First-principles data

Ni2FeMn [Pmmm], (001)-plane biaxial strain: +1.6% by PBEsol (remark: not the ground state) => average DOS within approximately ±0.2 eV of the Fermi level 1.293 states/eV per atom, average v_F 2.253 10⁵ m/s, spin polarisation of the electronic states near the Fermi level 38.29 %, largest local magnetic moment (spin contribution) 2.321 Bohr magnetons, E(ε) − E(0) 7.769 meV per atom, mean in-plane normal stress in the tension-positive convention 6.513 GPa
Fe2PCl, two-dimensional structure, uniaxial ε = +0.5% along the shortest lattice translation by PET-OMat-S (machine-learned potential) => E(ε) − E(0) 0.016 meV per atom, 2D uniaxial stress σ (positive in tension) 0.057 N/m
HfZr3O8 [Cmmm] by PBE => atomic volume 13 Å³/atom
GeSb2Se2Te2 [I-4m2] by LDA => atomic volume 27 Å³/atom
Sn8AuCu [C222] by PBEsol (remark: doubtful: it includes the strain energy of another functional's geometry) => ΔH_f -0.1 eV per atom
SnGe2SeTe2 [P3m1] by MACE-MPA-0 (machine-learned potential) => ΔH_f -0.2 eV per atom
Sn3N4 [I-43d] by HSE06@PBE => calculated E_gap 1.0 eV; vs lab value: Sn3N4 (γ, spinel, Fd-3m): band gap = 1.55 eV
Lu2ZnO4 [I4/mmm] by r2SCAN => calculated E_gap 1.1 eV
Na2KAsO4 [I-42m] by SevenNet-l3i5 (machine-learned potential) (remark: without LO-TO splitting) => highest optical phonon frequency at Γ 755 cm^-1
W2Zn3Mg3N8 [Pm] by PBEsol => calculated E_gap 3.0 eV
Cu3Au-type SnPt3 by PET-OMAD-S (machine-learned potential) => atomic volume 16 Å³/atom; vs lab value: volume = 16.00 Å³/atom (diffraction)
ZnCdTe2 [I-42d] by PBE => atomic volume 33 Å³/atom